First-principles data

Formula & Space group & System & Functional & Formation enthalpy [eV/atom] & observed \\
\hline
orthorhombic CsAuTe & Pmma, orthorhombic & - & r²SCAN & -0.83 & - \\
CsCl-type YMg & - & - & r²SCAN & -0.11 & formation enthalpy = -25.2 kJ/mol (powder) \\
triclinic Ba$_2$Al$_6$S$_{11}$ & P1, triclinic & - & HSEsol & -1.50 & - \\
tetragonal Eu$_2$Lu$_4$Zn$_3$Al$_3$ & I4/mmm, tetragonal & - & PBE & -0.33 & - \\
trigonal CaAlTeI$_2$ & P3m1, trigonal & without spin polarization & r²SCAN+rVV10 & -1.26 & - \\
monoclinic LaBiO$_3$ & P2$_1$/m, monoclinic & - & HSE06 & -2.31 & - \\
cubic Sr$_2$LuNbO$_6$ & Fm$\bar{3}$m, cubic & - & r²SCAN & -3.35 & - \\
BiSCl & P63mc & - & r²SCAN+rVV10 & -0.78 & BiSCl (Pnma): formation enthalpy = -208 kJ/mol (give or take 0.023, at 298 K, from decomposition pressures) \\
MnP-type PtGe & Pnma & - & PBE & -0.47 & formation enthalpy = -90.79 kJ/mol (direct synthesis calorimetry) \\
triclinic RbIn$_2$SbO$_6$ & P1, triclinic & - & r²SCAN & -1.76 & - \\
monoclinic Rb$_2$AgCeF$_6$ & P2$_1$/c, monoclinic & - & r²SCAN+U & -3.15 & - \\
tetragonal ThZr$_2$H$_7$ & I4$_1$md, tetragonal & - & r²SCAN & -0.56 & - \\